We ran r²SCAN+D4 on antimony tribromide (space group C2/m, no. 12) (uniaxial [100] strain of -2.4%) and found that its volume is 33.8 Å³/atom. As measured, unstrained SbBr3 (P212121) has a volume of 34.39 Å³/atom (diffraction).
When K2NiF4-type Sr2ZrO4 (uniaxial [110] strain of +1%) is calculated with r²SCAN, the mean transverse strain is -0.286 %.
When chromium mononitride (space group I4/mmm, no. 139) (+0.5% isotropic strain within the (001) plane) is calculated with GGA-PBEsol, the volume is 8.5 Å³/atom. As measured, unstrained CrN (Fm-3m) has a volume of 8.92 Å³/atom (diffraction).
We ran r²SCAN on Co2Ni (space group Cm, no. 8) (uniaxial [001] strain of +3%) and found that its longest distance from Co to its first shell of neighbours is 2.527 Å and its mean transverse strain is -0.810 %.
We ran Stillinger-Weber (force field) on CdZn5S4Se2 (space group P3m1, no. 156) (+1.6% strain along the [1-100] axis, no transverse cell relaxation) and found that its energy relative to the unstrained cell is 2.147 meV/atom and its uniaxial stress, positive in tension is 1.996 GPa.
We ran optB88-vdW on B2 ZrZn and found that its volume is 18.7 Å³/atom. In the lab, ZrZn (Pm-3m) shows a volume of 18.56 Å³/atom (diffraction).
When HfZr2O6 (space group Immm, no. 71) (at a pressure of 16 GPa) is calculated with RPBE, the electron effective mass is 0.77 m_e.
We ran GGA-PBEsol on Hf5NbN6 (space group P2/m, no. 10) and found that its density of states within about 0.4 eV of the Fermi level is 0.304 states/eV per atom.
We ran GGA-PBEsol on TaNb5C6 (space group P-6, no. 174) (lattice parameters set to TaNb5N6 values) and found that its calculated band gap is 0.00 eV.
When murashkoite (iron monophosphide) (-2% isotropic strain within the (010) plane) is calculated with GGA-PBEsol, the magnetic moment is 0.00 μB/atom.
When B2 iron monoaluminide is calculated with GGA-PBEsol (remark: without LO-TO splitting), the highest zone-center phonon is 360 cm-1.
When cubic vanadium monocarbide is calculated with PET-MAD-S 1.6 (machine-learned potential) (remark: without LO-TO splitting), the highest zone-center phonon is 509 cm-1.